[r²SCAN] BiCuSeO [P4/nmm, No. 129], under biaxial strain of -3% in the (110) plane (remark: doubtful): average electron effective mass = 0.21 m₀
[PBE+U] Y4AgNiO8 [Cmmm]: formation energy = -2.70 eV atom⁻¹
[TASK] Zn4Te2SSe [Amm2, No. 38], at a pressure of 4 GPa: direction-averaged hole mass m_h (harmonic mean) = 0.303 m₀
[GGA-PBEsol] Hf2TiTaN4 [P2/m, No. 10], lattice parameters set to Hf2TiVN4 values: N(E) within ~0.2 eV of E_F = 0.370 states/eV per atom
[MACE-MPA-0 (machine-learned potential)] corundum-type Ti2O3, under biaxial strain of +1% in the (10-10) plane: average volume per atom = 10.6 A^3/atom [expt.: unstrained Ti2O3 (R-3c): volume = 10.44 Å³/atom (diffraction)]
[GGA-PBE] lanarkite (Pb2SO5): theoretical energy band gap = 3.16 eV
[GGA-PBE] ScCdInO4 [R3m, No. 160]: average volume per atom = 14.1 A^3/atom
[HSE] Cs3Bi [Fm-3m, No. 225], at a pressure of 2 GPa: theoretical energy band gap = 1.12 eV [expt.: Cs3Bi (phase not stated) at ambient pressure: band gap = 0.55 eV]
[GGA-PBEsol] Hf2TiMoN4 [P4mm] (remark: doubtful: it includes the strain energy of another functional's geometry): formation energy = -1.74 eV atom⁻¹
[MACE-MPA-0 (machine-learned potential)] GaAlAs2 [F-43m, No. 216]: average volume per atom = 23.5 A^3/atom
[GGA-PBEsol] Cs2HgGeBr6 [P4/mmm], -3% biaxial strain in the (001) plane: average volume per atom = 32.2 A^3/atom
[GGA-PBE] Ge3Si3N8 [C2], +1.2% biaxial strain in the (010) plane: maximum first-shell bond length around germanium = 1.891 Å, out-of-plane strain normal to (010) = -1.241 %
[GGA-PBE] CuInW2O8 [P2, No. 3], -2% uniaxial deformation along [001]: E_strained − E_unstrained = 2.515 meV atom⁻¹, uniaxial stress (+ tensile, − compressive) = -3.268 GPa
[GGA-PBE] Zn2NiO3 [P-3m1, No. 164], under biaxial strain of -3% in the (0001) plane: lattice parameter along the a axis = 2.948 Å, unit-cell parameter c = 7.616 Å, ρ = 6.878 g/cm3, average nearest-neighbour interatomic distance = 2.118 Å, d_min(Zn–first shell) = 2.132 Å, maximum first-shell bond length around zinc = 2.134 Å
[GGA-PBEsol] ScBN2 [Cm, No. 8]: d_min(N–first shell) = 1.416 Å, maximum first-shell bond length around nitrogen = 2.295 Å
[MACE-MPA-0 (machine-learned potential)] Fe2PtNi [R3m, No. 160]: formation energy = -0.01 eV atom⁻¹
[GGA-PBEsol] In2PSb [R3m], at 8 GPa: N(E) within ~0.2 eV of E_F = 0.036 states/eV per atom
[PBE+D3(BJ)] CdGa2As2 [Cmmm, No. 65]: N(E) within ~0.2 eV of E_F = 0.387 states/eV per atom
[GGA-PBE] Ta2W2Mo [I4mm, No. 107], ε_biax = +3% in the (001) plane, all other strains zero: theoretical energy band gap = 0.00 eV
[PBE+D3(BJ)] W2MoReSe8 [Pm, No. 6]: N(E) within ~0.4 eV of E_F = 0.300 states/eV per atom
[PET-OMat-S (machine-learned potential)] InAl2N3 [Cmc21]: G_H = 100.4 GPa, polycrystalline Young's modulus (Hill) = 250.4 GPa, Poisson's ratio (Hill) = 0.248, calculated Vickers hardness (empirical relation) = 15.15 GPa, longitudinal acoustic velocity (polycrystalline average) = 7.893 km/s, isotropic aggregate V_S = 4.572 km/s
[HSE06@PBE] MgZn3O4 [P3m1, No. 156], ε_biax = +3% in the (0001) plane, all other strains zero: theoretical energy band gap = 2.67 eV [expt.: MgZn3O4 (alloy, P63mc): band gap = 3.83 eV (film, optical absorption)]
[vdW-DF-cx] ZrVSi2 [Pmc21, No. 26]: N(E) within ~0.2 eV of E_F = 0.669 states/eV per atom
[GGA-PBE] Ba2InNbO6 [P4/mmm, No. 123], under biaxial strain of +0.5% in the (001) plane: average volume per atom = 14.9 A^3/atom